According to PBEsol, TiAgCu2 (I-4m2) has an electrical resistivity at 300 K of 33.5 μΩ cm.
At the PBEsol level, NbTa2C3 (P-3m1) shows an electrical resistivity at 300 K of 17.4 μΩ cm.
At the PBEsol level, La3YN (Pm-3m) shows an electrical resistivity at 300 K of 45.9 μΩ cm.
According to PBEsol, Hf2CuAl (P4/mmm) has an electrical resistivity at 300 K of 31.7 μΩ cm.
At the PBEsol level, Nb2AlC MAX phase (+1.2% uniaxial strain along [0001]) shows an electrical resistivity at 300 K of 16.2 μΩ cm. As measured, unstrained Nb2AlC (P63/mmc) has a resistivity of 29 μΩ cm (300 K).
According to PBEsol, rock salt scandium phosphide (Fm-3m) (at 4 GPa) has an electrical resistivity at 300 K of 10.6 μΩ cm.
According to r2SCAN, hexagonal close-packed potassium has an electrical resistivity at 300 K of 3.3 μΩ cm. In the lab, K (Im-3m) shows a resistivity of 7.19 μΩ cm (293 K).
According to PBEsol, lanthanum hexaboride (Pm-3m) (+3% uniaxial strain along [001]) has an electrical resistivity at 300 K of 8.3 μΩ cm. In the lab, unstrained LaB6 (simple cubic, CsCl-type, Pm-3m) shows a resistivity of 15 μΩ cm (293 K).